We ran PET-MAD-S 1.6 (machine-learned potential) on tetragonal ZnPb₄SSe₄ (No. 87) and found that its volume per atom is 27.0 A^3/atom. We ran PET-OMAD-S+D3(BJ) (machine-learned potential) on monoclinic Zr₄SnS₁₀ (No. 12) and found that its E_f is -1.45 eV atom⁻¹. When rhombohedral Hf₃Cu₂AgS₈ (No. 166) is calculated with PET-OMat-S (machine-learned potential), the bulk elastic modulus is 75 GPa. We ran DFT (r2SCAN) on tetragonal Pd₆CdSb (No. 123) and found that its volume per atom is 16.1 A^3/atom. When orthorhombic Ta₃V₂Al₆ (No. 65) is calculated with DFT (r2SCAN), the volume per atom is 15.6 A^3/atom. We ran DFT-PBEsol on trigonal KCrS₂O₈ (No. 147) and found that its volume per atom is 13.2 A^3/atom. When Sb2SSeTe (C2/m) is calculated with rev-vdW-DF2 (remark: without LO-TO splitting), the ω_max(Γ) is 208 cm^-1. When MgZnSn2O6 (R3) is calculated with MACE-MPA-0 (machine-learned potential), the lowest zone-center optical phonon frequency (negative if imaginary) is 117.8 cm^-1. When tetragonal Ba₂IrRhTa₂F₂ (No. 115) is calculated with DFT-PBEsol, the volume per atom is 24.6 A^3/atom. When tetragonal ZrWGe (No. 139) is calculated with MACE-MPA-0 (machine-learned potential), the arithmetic mean of the Voigt and Reuss shear moduli is 61.53 GPa, the E_VRH is 165.5 GPa, the elastic constant C11 is 234.4 GPa, the elastic constant C12 is 217.4 GPa, the elastic constant C13 is 96.37 GPa and the elastic constant C33 is 312.0 GPa. When monoclinic In₅BP₄Sb₂ (No. 8) is calculated with DFT (r2SCAN), the volume per atom is 25.8 A^3/atom. When C6H6N4O2 (P-1) (-1.5% biaxial strain in the (001) plane) is calculated with HSE06+D3, the unit-cell parameter a is 4.944 Å, the cell parameter along the b axis is 6.934 Å, the lattice constant c is 10.20 Å, the mass per unit volume is 1.687 g cm⁻³, the avg. NN distance rNN is 1.150 Å and the shortest N–neighbor distance in the first coordination shell is 1.011 Å. Experimentally, C6H6N4O2 (P-1) has a = 5.025, b = 7.098, c = 10.12 Å (single crystal, 153 K, single-crystal diffraction, on the paper's own axes).